Q: What does r²SCAN give for rhombohedral La₂Cu₉Al₈ in R-3m, rhombohedral?
A: The magnetic moment is 0.00 μB/atom.

Task: estimate the r²SCAN result for LiIrO3 in C2/c.
Answer: theoretical density 7.10 g/cc and cohesive energy 4.62 eV/atom

Task: estimate the r²SCAN result for tetragonal Li₂CuTiO₄ in I-4m2, tetragonal.
Answer: heat of formation -2.26 eV/atom

Task: estimate the HSE06+D3 result for monoclinic bismuth orthoborate (BiBO₃) in P2/c, monoclinic.
Answer: theoretical VBM–CBM gap 3.82 eV

Task: estimate the GGA-PBE result for Fe3P in I-4.
Answer: largest atomic magnetic moment 2.21 Bohr magnetons, spontaneous magnetization 1.47 T, abs(P(EF)) 32 % and energy of the lowest non-ferromagnetic order relative to the ferromagnetic state 49 meV per magnetic atom
Experimentally, it has an ordered moment of 1.25 μB (Fe3P type, for Fe, Fe(III) site, neutron diffraction) and a saturation magnetisation of 1.19 T (tetragonal, 293 K).

Q: What does HSE give for monoclinic K₂NiBr₆ in C2/m, monoclinic?
A: The theoretical minimum direct band gap is 2.80 eV.

Task: estimate the r2SCAN+U result for orthorhombic Co₂TeO₆ in P2₁2₁2, orthorhombic (spin polarisation off).
Answer: theoretical density 6.60 g/cc

Q: What does r²SCAN give for rhombohedral FeNi₅ in R32, rhombohedral?
A: The heat of formation is -0.03 eV/atom.

Q: What does r2SCAN+rVV10 give for AcZn2Ge2 in I4/mmm?
A: The bulk modulus B0 is 77 GPa.

Task: estimate the r²SCAN result for hexagonal Hf₂FeBe₃ in P6₃/mmc, hexagonal.
Answer: heat of formation -0.12 eV/atom

Task: estimate the r²SCAN result for otavite (CdCO3) in R-3c.
Answer: magnetic moment 0.00 μB/atom

Task: estimate the GGA-PBE result for monoclinic KSbP₂S₆ in P2₁, monoclinic.
Answer: volume per atom 27.0 Å^3/atom
In experiments on KSbP2S6 (P21), the volume is 24.63 Å³/atom (293 K, diffraction).

Q: What does r²SCAN give for tetragonal YBeSi in I-4m2, tetragonal?
A: The bulk modulus B0 is 97 GPa.

Q: What does r2SCAN+rVV10 give for KLiAl2S4 in P21?
A: The theoretical density is 2.07 g/cc, the E_compound − E_competing phases is 87 meV atom⁻¹ and the cohesive energy is 4.21 eV/atom.

Q: What does r²SCAN give for cubic Pt₃Zn₃Sn₄ in Im-3m, cubic?
A: The heat of formation is -0.37 eV/atom.

Q: What does r2SCAN+U give for trigonal Mg₄Ni₃O₅(OH)₂F₂ in P3m1, trigonal?
A: The largest atomic magnetic moment is 1.68 Bohr magnetons, the spontaneous magnetization is 0.00 T and the abs(P(EF)) is 34 %.